Calculated properties

According to rVV10, Y2N (R-3m) has a unit-cell parameter a of 3.524 Å, a cell parameter along the c axis of 35.49 Å, a volumetric mass density of 5.006 g cm⁻³ and a mean NN distance of 2.443 Å. At the r2SCAN level, rhombohedral B<sub>2</sub>PSb (R3m, no. 160) ((0001) plane strained biaxially by +4.5%) shows a unit-cell parameter a of 3.625 Å, a cell parameter along the c axis of 16.91 Å, a volumetric mass density of 4.512 g cm⁻³, a mean NN distance of 2.075 Å, a shortest P–X distance (X in the first shell) of 1.940 Å and a longest P bond length in the first coordination shell of 2.179 Å. At the HSE06 level, chalcopyrite AgGaSe<sub>2</sub> (at 1.5 gigapascals) shows a unit-cell parameter a of 5.983 Å, a cell parameter along the c axis of 10.95 Å, a volumetric mass density of 5.688 g cm⁻³, a mean NN distance of 2.467 Å, a shortest Ag–X distance (X in the first shell) of 2.639 Å and a longest Ag bond length in the first coordination shell of 2.639 Å. Experimentally, AgGaSe2 (I-42d) at ambient pressure has a = 5.97, c = 10.88 Å (powder XRD). Experimentally, AgGaSe2 (chalcopyrite, I-42d) at ambient pressure has a density of 5.7 g/cm³ (298 K). According to r2SCAN, orthorhombic ordered W<sub>1.5</sub>Mo<sub>0.5</sub>Rh (Fmm2, no. 42) has a unit-cell parameter a of 5.027 Å, a length of lattice vector b of 8.646 Å, a cell parameter along the c axis of 8.658 Å, a volumetric mass density of 15.06 g cm⁻³ and a mean NN distance of 2.522 Å. According to r2SCAN+D3(BJ), monoclinic SnPtS<sub>2</sub>Te<sub>2</sub> (P2/m, no. 10) has a unit-cell parameter a of 6.151 Å, a length of lattice vector b of 3.853 Å, a cell parameter along the c axis of 6.573 Å, a volumetric mass density of 6.799 g cm⁻³, a mean NN distance of 2.533 Å and an average bond length from Te to its 3 closest atoms of 2.742 Å. According to HSE06, monoclinic KH<sub>2</sub>PO<sub>3</sub>S (Cm, no. 8) has a unit-cell parameter a of 6.601 Å, a length of lattice vector b of 6.313 Å, a cell parameter along the c axis of 6.018 Å, a volumetric mass density of 2.137 g cm⁻³, a mean NN distance of 1.494 Å and a conventional unit-cell parameter β of 109.5 °. When it is measured, a = 6.549, b = 6.317, c = 5.894 Å (293 K, X-ray diffraction, on the paper's own axes). At the r2SCAN level, Ir5Rh (P4/mmm) shows a unit-cell parameter a of 2.713 Å, a cell parameter along the c axis of 11.52 Å, a volumetric mass density of 20.85 g cm⁻³ and a mean NN distance of 2.705 Å. At the r2SCAN level, cubic BaTaO<sub>3</sub> (Pm-3m, no. 221) shows a unit-cell parameter a of 4.096 Å, a volumetric mass density of 8.853 g cm⁻³, a mean NN distance of 2.217 Å and an average bond length from Ta to its 6 closest atoms of 2.048 Å.